First-principles data

According to RPA@r2SCAN, BaPd2 intermetallic (P6/mmm) (remark: doubtful: it includes the strain energy of another functional's geometry) has a formation energy per atom of -0.47 eV atom⁻¹.
At the DFT-HSE06 level, americium oxychloride (AmOCl) (P4/nmm) (+2.25% axial strain in the [110] direction) shows a cell volume per atom of 18.5 Å3/atom. In the lab, unstrained AmOCl (P4/nmm) shows a volume of 18.08 Å³/atom (diffraction).
At the DFT-PBEsol level, ordered AgCd0.5Zn1.5GaS4 (P1) (under an applied pressure of 8 GPa) shows a hole effective mass mh* harmonically averaged over directions of 0.458 m0.
At the PET-OMAD-S (machine-learned potential) level, HfMoNb intermetallic (P3m1) shows a formation energy per atom of -0.02 eV atom⁻¹.